DFT results

LuInGa2O6 (P-3m1) by HSE06 → magnetic moment per atom 0.00 μB/atom
KCuMn2O6 (Cmcm) by r2SCAN+U (remark: the magnetic order is undecided) → magnetic moment per atom 0.40 μB/atom
cubic Ag2O (Pn-3m) by r2SCAN+rVV10 → magnetic moment per atom 0.00 μB/atom
trilithium phosphide (R-3m) by LAK → magnetic moment per atom 0.00 μB/atom
YbAg (Cmcm) by r2SCAN → magnetic moment per atom 0.00 μB/atom
TiSiSb (P4/nmm) by PBE → magnetic moment per atom 0.00 μB/atom
La3Ni2Si2B12 (I4/mmm) by r2SCAN → magnetic moment per atom 0.00 μB/atom
K2Na4Te3 (I4/mmm) by r2SCAN → magnetic moment per atom 0.00 μB/atom
Li2SnTeO6 (Pnn2) by r2SCAN → magnetic moment per atom 0.00 μB/atom
Fe2TaSi (Fm-3m) by r2SCAN → magnetic moment per atom 0.00 μB/atom
P8O17 (P1) by r2SCAN+D4 → magnetic moment per atom 0.00 μB/atom
Ba2PtO2 (I4/mmm) by r2SCAN → magnetic moment per atom 0.00 μB/atom
GaVF3 (R3m) by r2SCAN+U → magnetic moment per atom 0.00 μB/atom
BaZr2SnSe6 (P2_1/m) by HSE06+D3 → magnetic moment per atom 0.00 μB/atom
CoPd2Pt2 (I4/mmm) by r2SCAN (remark: the magnetic order is undecided) → magnetic moment per atom 0.67 μB/atom
TlMgI3 (Pm-3m) by r2SCAN → magnetic moment per atom 0.00 μB/atom
MnNiP (P-62m) by LDA → magnetic moment per atom 0.00 μB/atom
Sc2Cu2Be15 (C2/m) by PBE → magnetic moment per atom 0.00 μB/atom
CaGe(BO3)2 (R-3) by r2SCAN → magnetic moment per atom 0.00 μB/atom
TiTa2N2 (R-3m) by r2SCAN → magnetic moment per atom 0.00 μB/atom
Cs2TlSrBr5 (C2/m) by r2SCAN → magnetic moment per atom 0.00 μB/atom
MgBe2O3 (Imm2) by HSE06 → magnetic moment per atom 0.00 μB/atom
Sc3Ru3P2N (P-62m) by PBE → magnetic moment per atom 0.00 μB/atom
CuCr2Se4 (Fd-3m) by r2SCAN → magnetic moment per atom 0.75 μB/atom [expt.: saturation moment per atom 0.68 μB (5 K, magnetometry)]